First-principles data

BaBrHSe (P6_3mc) | r2SCANh | volume: 31 A^3/atom
CaLa2P4Ti (P2/m) | PBEsol | volume: 22 A^3/atom
C3IN (P21/m) | HSE06+D3 | volume: 23 A^3/atom
Ti3AlC2 (P63/mmc) | PBEsol | volume: 12 A^3/atom
C12H16Cl4N2O6Pt (P-1) | rVV10 | volume: 11 A^3/atom [observed: volume = 11.36 Å³/atom (173 K, diffraction)]
C3H12GaN (R3m), at a pressure of 8 GPa | PET-MAD-S 1.6+D3(BJ) (machine-learned potential) | volume: 7 A^3/atom [observed: C3H12GaN (R3m) at ambient pressure: volume = 9.78 Å³/atom (150 K, diffraction)]
FeGe2F6 (P-1), -3% biaxial strain in the (001) plane | rev-vdW-DF2 | volume: 15 A^3/atom
GeSiTa (P3_112) | PBEsol | volume: 15 A^3/atom
CFe2Ga (P6_3/mmc) | r²SCAN (remark: not the ground state) | volume: 11 A^3/atom
cubic barium titanate | PBEsol | volume: 13 A^3/atom [observed: volume = 12.86 Å³/atom (diffraction)]
RbCuSe (P63/mmc) | SevenNet-l3i5 (machine-learned potential) | volume: 27 A^3/atom
BeCu2S4Si (I-42m) | r²SCAN | volume: 17 A^3/atom
C5Si2Ti2W (R3m), at a pressure of 7.5 GPa | PBEsol | volume: 11 A^3/atom
Nb4Al2CN (P-31m) | PET-OMat-S (machine-learned potential) | volume: 15 A^3/atom
AlCuSeTe (R3m) | PBEsol | volume: 24 A^3/atom
C3H9ClSn (P2_1/m), at a pressure of 2 GPa | rVV10 | volume: 10 A^3/atom
KInP2S7 (C2), at 2 GPa | LDA | volume: 22 A^3/atom [observed: KInP2S7 (C2) at ambient pressure: volume = 24.74 Å³/atom (diffraction)]
FeHfSi (P4/nmm) | r²SCAN | volume: 15 A^3/atom
OsRuRh8 (P2/m), -3% biaxial strain in the (100) plane | HSE06 | volume: 13 A^3/atom
CoNiTi2 (I4/mmm) | PBEsol | volume: 13 A^3/atom
Fe3MnSe4 (P-42m) | HSE06 (remark: doubtful) | volume: 25 A^3/atom
CaMgP4Pb2 (Ama2) | r²SCAN | volume: 29 A^3/atom
Fe4RhTi5 (P4/mmm) | TM | volume: 13 A^3/atom
Ag4MgTi (Cmmm), -0.75% axial strain in the [100] direction | HSE06 | volume: 17 A^3/atom
AgHgPS2O2 (C2) | PBEsol | volume: 19 A^3/atom
N2TiV (C2/m), +1.5% axial strain in the [001] direction | PBEsol | volume: 9 A^3/atom
BiSe3Te (P2_1/m), at a pressure of 6 GPa | PET-MAD-S 1.6 (machine-learned potential) (remark: doubtful: it relaxed to a cell whose proportions differ from the given one's by over 8%) | volume: 26 A^3/atom
BaFeO6SbSr (F-43m) | r²SCAN | volume: 13 A^3/atom
Co2NiGa (P4/mmm) | PBEsol | volume: 11 A^3/atom
GaAlPSb (P3m1) | PET-MAD-S 1.6 (machine-learned potential) | volume: 25 A^3/atom
NaInPH (P63mc) | r²SCAN | volume: 20 A^3/atom
Cu7Ag (P-6m2) | GFN1-xTB (tight binding) | volume: 15 A^3/atom